[rVV10] hafnium tungstate in P-3m1, under biaxial strain of +0.8% in the (0001) plane (remark: doubtful: it relaxed to a cell whose proportions differ from the given one's by over 8%; without LO-TO splitting): highest optical phonon frequency at Γ = 1004 cm⁻¹
[MACE-MPA-0 (machine-learned potential)] Cu4 S1 Se1 Te2 in P3m1, under biaxial strain of +3% in the (10-10) plane, other dimensions fixed (remark: without LO-TO splitting): highest optical phonon frequency at Γ = 234 cm⁻¹
[PBEsol] CdO in R3m, +2% uniaxial strain along [0001], other dimensions held (remark: without LO-TO splitting): highest optical phonon frequency at Γ = 440 cm⁻¹; vs observed: unstrained CdO (rocksalt, Fm-3m): highest zone-centre phonon 262 cm⁻¹ (infrared measurements)
[r2SCAN] CaTiF6 in Fm-3m (remark: without LO-TO splitting): highest optical phonon frequency at Γ = 655 cm⁻¹
[HSE06] Mg2ZrN2 in P-3m1 (remark: without LO-TO splitting): highest optical phonon frequency at Γ = 493 cm⁻¹
[PET-OMAD-S (machine-learned potential)] Mg3 Pd6 Ti2 Zr1 in Immm (remark: without LO-TO splitting): highest optical phonon frequency at Γ = 300 cm⁻¹
[PBEsol] Ge1 Ir1 Pt1 in F-43m (remark: without LO-TO splitting): highest optical phonon frequency at Γ = 248 cm⁻¹
[r2SCAN] magnesium boron nitride in P4/mmm, under 16 GPa (remark: without LO-TO splitting): highest optical phonon frequency at Γ = 1860 cm⁻¹
[HSE06] In1 Pd3 in Pm-3m, uniaxial [110] strain of +0.8% (remark: without LO-TO splitting): highest optical phonon frequency at Γ = 194 cm⁻¹
[PBEsol] Ba1 Fe1 O3 in Pm-3m, under biaxial strain of -0.75% in the (001) plane (remark: without LO-TO splitting): highest optical phonon frequency at Γ = 460 cm⁻¹
[optB88-vdW] MoSi2-type AlAu2 in I4/mmm (remark: without LO-TO splitting): highest optical phonon frequency at Γ = 172 cm⁻¹
[PBEsol] I6 K2 Rb1 Sc1 in R3, cell parameters taken from K2RbYI6 (remark: without LO-TO splitting): highest optical phonon frequency at Γ = 195 cm⁻¹
[r2SCAN] aluminum tantalate in C2/c (remark: doubtful; without LO-TO splitting): highest optical phonon frequency at Γ = 835 cm⁻¹
[Stillinger-Weber (force field)] Cd5S3Te2 in Imm2 (remark: without LO-TO splitting): highest optical phonon frequency at Γ = 365 cm⁻¹
[HSE06] C2 N1 V3 in Immm, under biaxial strain of +1% in the (001) plane (remark: without LO-TO splitting): highest optical phonon frequency at Γ = 709 cm⁻¹
[LDA] Ag1 As2 Ga3 Se2 in P-4m2 (remark: without LO-TO splitting): highest optical phonon frequency at Γ = 281 cm⁻¹
[PBEsol] Hf1 Re4 Zr1 in F-43m (remark: without LO-TO splitting): highest optical phonon frequency at Γ = 258 cm⁻¹
[PBEsol] Li5NI2 in Immm (remark: without LO-TO splitting): highest optical phonon frequency at Γ = 615 cm⁻¹
[SevenNet-l3i5 (machine-learned potential)] Al3 W1 in Pm-3m, cell parameters taken from TiAl3 (remark: without LO-TO splitting): highest optical phonon frequency at Γ = 314 cm⁻¹
[PBEsol] Al1 B1 N2 in P-4m2 (remark: without LO-TO splitting): highest optical phonon frequency at Γ = 939 cm⁻¹
[SevenNet-0 (machine-learned potential)] Ca4As2BrI in R-3m (remark: without LO-TO splitting): highest optical phonon frequency at Γ = 215 cm⁻¹
[PET-OMat-S (machine-learned potential)] Al2 Ru1 Ti1 in F-43m, under 12 GPa (remark: without LO-TO splitting): highest optical phonon frequency at Γ = 399 cm⁻¹
[r2SCAN] Pb2O3 in P21/c, at 8 GPa (remark: without LO-TO splitting): highest optical phonon frequency at Γ = 615 cm⁻¹
[SevenNet-0 (machine-learned potential)] Ge1 Mn2 in P63/mmc, under biaxial strain of +1% in the (0001) plane, other dimensions fixed (remark: without LO-TO splitting): highest optical phonon frequency at Γ = 216 cm⁻¹
[PBEsol] Na2 S1 Sb2 Se1 Te2 in P1 (remark: without LO-TO splitting): highest optical phonon frequency at Γ = 302 cm⁻¹
[MACE-MPA-0+D3(BJ) (machine-learned potential)] Al2 Ca2 Se5 in P-3m1 (remark: without LO-TO splitting): highest optical phonon frequency at Γ = 446 cm⁻¹
[PBEsol] Al3 Ca1 Fe2 in P4/mmm (remark: doubtful: it relaxed to a cell whose proportions differ from the given one's by over 8%; without LO-TO splitting): highest optical phonon frequency at Γ = 336 cm⁻¹
[PET-OMat-S (machine-learned potential)] Ag1 C1 Ir1 Y2 in P4/mmm (remark: without LO-TO splitting): highest optical phonon frequency at Γ = 836 cm⁻¹
[PBEsol] AgCu2In in Ama2 (remark: without LO-TO splitting): highest optical phonon frequency at Γ = 201 cm⁻¹
[HSE06] O5 Pb1 Ti2 in C2 (remark: without LO-TO splitting): highest optical phonon frequency at Γ = 833 cm⁻¹
[r2SCAN] Cl5 Cs4 Tl1 in I4, ε = +2.4% along [100], all other strain components zero (remark: without LO-TO splitting): highest optical phonon frequency at Γ = 122 cm⁻¹
[MACE-MPA-0 (machine-learned potential)] O1 Sc2 in P4/nmm (remark: without LO-TO splitting): highest optical phonon frequency at Γ = 361 cm⁻¹